Al3NPAs (P3m1), -1% uniaxial strain along [1-100] / PET-OMAD-S (machine-learned potential) / average volume per atom 17.5 A^3/atom
Mg5ZnO6 (P-3m1), at 10 GPa / PET-MAD-S 1.6+D3(BJ) (machine-learned potential) / average volume per atom 8.7 A^3/atom
TlCdRhCl$_6$ (P312), +0.5% biaxial strain in the (10-10) plane / GGA-PBEsol / average volume per atom 27.6 A^3/atom
RuCuAl2 (Fm-3m) / GGA-PBEsol / average volume per atom 13.0 A^3/atom
CsRbSe (P42/mmc) / PET-OMat-S (machine-learned potential) / average volume per atom 48.3 A^3/atom
Cs3RbAu2P2 (Pm), -3% biaxial strain in the (001) plane / r2SCAN+SOC / average volume per atom 33.6 A^3/atom
LaAlSi2 (P-3m1) / HSE / average volume per atom 21.5 A^3/atom; vs experimental value: volume = 21.80 Å³/atom (diffraction)
PbSnO$_3$ (C2/m) / r2SCAN+rVV10 / average volume per atom 15.2 A^3/atom; vs experimental value: PbSnO3 (Fd-3m): volume = 15.39 Å³/atom (diffraction)
pseudocubic Si$_3$P$_4$ (P$\bar{4}$3m) / GGA-PBEsol / average volume per atom 18.2 A^3/atom
YScSi (P4/nmm) / MACE-MPA-0 (machine-learned potential) / average volume per atom 22.7 A^3/atom
Sr2ScSbO6 (R-3) / LC-ωPBE / average volume per atom 12.9 A^3/atom
NiAu3 (P63/mmc) / WC / average volume per atom 15.8 A^3/atom
ordered CdS$_{0.875}$Se$_{0.125}$ (P3m1) / r2SCAN+rVV10 / average volume per atom 25.4 A^3/atom
rock-salt MoN / r²SCAN / average volume per atom 10.1 A^3/atom; vs experimental value: MoN (P63mc): volume = 10.01 Å³/atom (diffraction)
ScSnTe (P4/nmm), +1% biaxial strain in the (001) plane / SevenNet-0 (machine-learned potential) / average volume per atom 25.6 A^3/atom
CaNbO$_3$ (R$\bar{3}$c) / GGA-PBEsol / average volume per atom 12.2 A^3/atom
LuSc2Sn3O6 (C2/m) / optPBE-vdW / average volume per atom 16.0 A^3/atom
β-HgS (F$\bar{4}$3m), +3% biaxial strain in the (001) plane / GGA-PBEsol / average volume per atom 25.8 A^3/atom; vs experimental value: unstrained HgS (F-43m): volume = 25.05 Å³/atom (diffraction)
GaAl$_2$NP$_2$ (P3m1), +0.5% biaxial strain in the (0001) plane / GGA-PBEsol / average volume per atom 17.0 A^3/atom
ordered Si$_{0.5}$Ge$_{0.5}$ (P6$_3$mc), +1% biaxial strain in the (10-10) plane / DFT-LDA / average volume per atom 21.4 A^3/atom
Al3C (R-3m) / r²SCAN / average volume per atom 13.3 A^3/atom
YPdGa$_2$Al$_4$ (P4/mmm) / GGA-PBEsol / average volume per atom 17.9 A^3/atom
CsSrBiBr$_6$ (P312), -1.6% biaxial strain in the (11-20) plane / GGA-PBEsol / average volume per atom 43.0 A^3/atom
Ga$_4$N$_3$P (I$\bar{4}$2m) / GGA-PBEsol / average volume per atom 13.3 A^3/atom
ReRhCoSi (F$\bar{4}$3m) / HSE / average volume per atom 13.4 A^3/atom
MgGaAlSe2Te2 (P1) / GGA-PBEsol / average volume per atom 28.2 A^3/atom
CaCl2 (P42/mnm) / DFT-LDA / average volume per atom 26.3 A^3/atom; vs experimental value: CaCl2 (Pnnm): volume = 28.09 Å³/atom (diffraction)
Hf$_2$WAl$_3$ (R$\bar{3}$m), -1.5% uniaxial strain along [0001] / r²SCAN / average volume per atom 17.3 A^3/atom
C54 TiSi$_2$ (Fddd), -1.2% uniaxial strain along [001] / PET-OMat-S (machine-learned potential) / average volume per atom 14.0 A^3/atom; vs experimental value: unstrained TiSi2 (Fddd): volume = 14.14 Å³/atom (diffraction)
Si$_3$CSn$_2$ (Imm2), +0.75% biaxial strain in the (100) plane / GGA-PBEsol / average volume per atom 20.5 A^3/atom
ordered Cs$_{0.5}$Li$_{0.5}$S (Imm2) / GAM / average volume per atom 37.9 A^3/atom
Ir2CoNi (C2/m), +0.75% uniaxial strain along [100] / HSE / average volume per atom 13.2 A^3/atom